{"formula": "Ti7Si4N13", "sg": "R-3m", "xc": "DFT-PBEsol", "cell volume per atom [A^3/atom]": 9.9}
{"formula": "rutile GeO₂", "case": "bands: hse06, direction: fastest, kelvin: 300, field: 300, length: 50", "xc": "ensemble Monte Carlo (on r2SCAN's valleys corrected by HSE06)", "maximum of the electron velocity–field curve [10⁷ cm/s]": 2.83, "applied field needed to bring electrons to 90% of their highest drift velocity [kV/cm]": 350, "electric field at peak electron drift velocity [kV/cm]": 510, "drop in electron drift velocity from its peak to its value at twice the peak field [%]": 30, "electron drift velocity vd at E = 300 kV/cm [10⁷ cm/s]": 2.38, "mean electron energy ⟨E⟩ (F = 300 kV/cm) [eV]": 0.145}
{"formula": "MoO₃", "sg": "Pbcm, orthorhombic", "xc": "r2SCAN+U", "bulk modulus K [GPa]": 33}
{"formula": "As2S3", "sg": "P-3m1", "xc": "r2SCAN+rVV10", "cell volume per atom [A^3/atom]": 20.6, "measured": "As2S3 (P21/c): volume = 23.38 Å³/atom (diffraction)"}
{"formula": "Sc₂NbRu₃", "sg": "Cmmm, orthorhombic", "xc": "DFT (r2SCAN)", "ΔHf [eV/atom]": -0.62}
{"formula": "InF", "sg": "R3m", "xc": "optB86b-vdW", "magnetic moment [μ_B/atom]": 0.00}
{"formula": "NbH", "sg": "R-3m", "xc": "a learned potential, harmonic, on a structure that the potential relaxed and DFT didn't", "wavenumber of the lowest-lying q = 0 optical phonon computed with an ML potential (negative for an unstable mode) [cm^-1]": 138, "maximum phonon frequency at Γ from a machine-learned interatomic potential (no NAC) [cm^-1]": 1331, "lowest vibrational wavenumber among modes that double the unit cell (machine-learned force field, negative when imaginary) [cm^-1]": 61, "imaginary soft-mode frequency from an ML potential (most negative value, 0 if none) [cm^-1]": 0, "upper limit of the phonon spectrum predicted by an ML potential [cm^-1]": 1352, "average vibrational frequency calculated with a machine-learned force field [cm^-1]": 719}
{"formula": "W₂PN", "sg": "P6̄m2, hexagonal", "xc": "DFT (r2SCAN)", "theoretical band gap Eg [eV]": 0.00}